Crystal & Symmetry & Case & Functional & Volume [Å³/atom] & measured \\
\hline
MgLiVO4 & Cmcm & at 5 GPa & DFT-PBEsol & 10 & MgLiVO4 (Cmcm) at ambient pressure: volume 10.80 Å³/atom (293 K, diffraction) \\